Computed values

Calculations on Ti2AlSb3 (space group P-4m2, #115) with DFT-PBEsol yield a volume of 19.8 Å³/atom.

Calculations on ordered Sr0.5Ca0.5Cu (space group Fm-3m, #225) with optPBE-vdW (remark: without LO-TO splitting) yield a highest zone-center phonon of 165 cm-1.

Calculations on RbLaSnBr6 (space group P312, #149) ((11-20)-plane biaxial strain: +2%) with DFT-r2SCAN yield a volume of 42.6 Å³/atom.

Calculations on CoCu5 (space group P4/mmm, #123) (fixed CoPt5 cell) with DFT-HSE06 yield a density of states within about 0.2 eV of the Fermi level of 0.322 states/eV per atom, a spin polarisation near the Fermi level of -15.21 % and a largest spin moment on one atom of 2.476 μB.

Calculations on Ba2Rh2Zn (space group R-3m, #166) with PET-OMat-S (machine-learned potential) yield a volume of 34.6 Å³/atom.

With PET-MAD-S 1.6 (machine-learned potential), we obtain for Cs2GeP2 (space group Ibam) a volume of 34.3 Å³/atom.

With PET-OMAD-S (machine-learned potential), we obtain for Pb3Sn2SeTe4 (space group I4mm, #107) (uniaxial [100] strain of +2.4%) (remark: without LO-TO splitting) a highest zone-center phonon of 114 cm-1.

With DFT-r2SCAN, we obtain for ZrAg5 (space group Cmmm, #65) a density of states within about 0.2 eV of the Fermi level of 0.664 states/eV per atom.

Calculations on KNaZnTe2 (space group I-4m2, #119) with DFT (LDA) yield a volume of 28.6 Å³/atom.

Calculations on H3SBr (space group R3m, #160) (uniaxial [1-100] strain of -1.5%) with BEEF-vdW (remark: doubtful: it relaxed to a cell whose proportions differ from the given one's by over 8%; without LO-TO splitting) yield a highest zone-center phonon of 2188 cm-1.

Calculations on AgCd2GaSe4 (space group Pmn21, #31) (fixed AgCd2GaS4 cell) with DFT-r2SCAN yield a calculated smallest direct gap of 1.422 eV. Experiment gives unstrained AgCd2GaSe4 (Pmn21) a band gap of 1.7 eV (293 K, optical absorption edge).

With DFT-r2SCAN, we obtain for rhombohedral BaTiO3 (space group R3m) (+1.5% uniaxial strain along [11-20]) an energy relative to the unstrained cell of 1.061 meV/atom and a uniaxial stress, positive in tension of 1.693 GPa.

Calculations on NiCuTe (space group F-43m, #216) with DFT-HSE06 yield a density of states within about 0.2 eV of the Fermi level of 0.391 states/eV per atom and a mean Fermi velocity of 7.984 10⁵ m/s.

Calculations on Cu2ScAlSe4 (space group I-42m, #121) ((001)-plane biaxial strain: +1.5%) with DFT-PBEsol yield a lowest optical phonon at the zone centre (negative if imaginary) of 47.09 cm⁻¹.

With DFT-HSE06, we obtain for AlCd (space group P-3m1, #164) (superlattice with a 4 + 4 repeat) (remark: doubtful: differences from other cells or methods may come from unequal k-meshes, smearings or other settings) a density of states within about 0.4 eV of the Fermi level of 0.337 states/eV per atom.

With HSE12, we obtain for Cd2ScPd2 (space group C2/m, #12) a calculated band gap of 0.00 eV.

With DFT-r2SCAN, we obtain for AgGeNO (space group Pmc21, #26) a static dielectric constant of 8.1.

With PBEsol+DMFT, we obtain for B2 TiRu (space group Pm-3m) (+4.5% shear strain between [001] and [110]) a largest lasting moment of a d shell in the paramagnet of 0.064 μB, a largest instantaneous moment of a d shell of 1.556 μB and a mass enhancement of the quasiparticles of 1.118.

Calculations on Mg3P2 (space group P-3m1) with BEEF-vdW yield an elastic constant C13 of 29.49 GPa, an elastic constant C33 of 102.7 GPa, an elastic constant C44 of 29.64 GPa, a Poisson's ratio (Hill average) of 0.305, a longitudinal speed of sound in a polycrystal of 6.565 km/s and a transverse speed of sound in a polycrystal of 3.478 km/s.

With DFT-r2SCAN, we obtain for ordered PbGe1.5Si1.5 (space group Amm2, #38) a calculated band gap of 0.00 eV.

Calculations on Zr2MoC (space group P-6m2, #187) with DFT-PBEsol yield a density of states within about 0.2 eV of the Fermi level of 0.997 states/eV per atom.

With SCAN+rVV10, we obtain for TaTi3Si8 (space group C222) a volume of 14.0 Å³/atom.

With PET-MAD-S 1.6+D3(BJ) (machine-learned potential), we obtain for Li2Ga2Se3Te (space group C2, #5) (remark: without LO-TO splitting) a highest zone-center phonon of 363 cm-1.

Calculations on CaB2S4 (space group Cccm) with HISS+SOC yield a calculated band gap of 3.72 eV.

With DFT-r2SCAN, we obtain for Ga2AlN2Sb (space group Cm) a volume of 15.1 Å³/atom.

Calculations on BaScS2F (space group P4/mmm, #123) with DFT-PBEsol yield a long-wavelength refractive index (mean over directions) of 2.490.

With DFT-PBEsol, we obtain for Sr4As (space group Pm-3m) (on the lattice of Ba4As) (remark: doubtful) a resistivity at 300 K of 168.7 μΩ cm.

Calculations on Al3BN2P2 (space group P-4m2, #115) ((001) plane strained biaxially by +2.4%, remaining dimensions unchanged) with TASK yield a calculated band gap of 1.27 eV.

With SCAN, we obtain for B2 RhZn a density of states within about 0.2 eV of the Fermi level of 0.592 states/eV per atom and a mean Fermi velocity of 5.982 10⁵ m/s.

With r2SCAN+rVV10, we obtain for PtAlF6 (space group C2/m, #12) (remark: doubtful: two programs disagree under rVV10) a lattice constant b of 8.177 Å.

Calculations on ScGa2AlSb4 (space group C2/m, #12) with DFT-r2SCAN yield a density of 5.944 g/cm³, a mean distance to the nearest neighbour of 2.859 Å, a lattice constant a of 14.81 Å, a lattice constant b of 4.076 Å, a lattice constant c of 7.365 Å and a β of the conventional cell of 118.7 °.

Calculations on SnPbGe3Si3 (space group Pm, #6) with DFT-r2SCAN yield a mean distance from Sn to its 4 nearest neighbours of 2.632 Å and a mean distance from Pb to its 4 nearest neighbours of 2.707 Å.